First-principles data

## α-quartz GeO2 (space group P3121)
PBEsol results
lattice parameter a: 4.988 Å
lattice constant c: 5.692 Å
calculated density: 4.250 g/cc
mean NN distance: 1.752 Å
minimum atomic pair distance r_min: 1.752 Å
expt.: a = 4.972, c = 5.684 Å (trigonal, C8 type), density = 4.228 g/cm³ (hexagonal, α-quartz type)

## GaAlS3 (space group C2/m)
revPBE results
remark: doubtful: it includes the strain energy of another functional's geometry
ΔHf: -0.68 eV/atom

## tin monoxide (space group Pmn2₁, #31), free-standing 2D crystal, 2 monolayers
LDA results
cleaving energy: 0.30 J m⁻²

## gallium(II) sulfide (space group R-3m, #166), free-standing 2D crystal, 2 monolayers
PBE+D3(BJ) results
cleaving energy: 0.29 J m⁻²

## CdFe₂Sb₂P₆O₂₄ (space group R-3, #148)
PBE results
lattice parameter a: 8.473 Å
lattice constant c: 22.28 Å
calculated density: 3.731 g/cc
mean NN distance: 1.616 Å
average nearest-neighbor distance around Fe (CN = 6): 2.029 Å
expt.: a = 8.313, c = 21.996 Å (295 K, powder X-ray diffraction)

## PaC2 (space group I4/mmm), (001) surface, 15.2 Å film
r²SCAN results
average DOS within approximately ±0.2 eV of the Fermi level: 0.930 states/eV per atom

## barium pernitride (space group C2/c, #15), Zr dopant on a Ba site, x_Zr = 12.5%
r²SCAN results
average DOS within approximately ±0.4 eV of the Fermi level: 0.521 states/eV per atom

## diaspore (HAlO₂) (space group Pnma, #62), Mg dopant on an Al site, x_Mg = 12.5%
PBEsol results
lattice parameter a: 9.502 Å
b: 2.876 Å
lattice constant c: 4.375 Å
average distance from the impurity site to the 6 nearest atoms: 2.037 Å
relative change in mean atomic volume: 2.298 %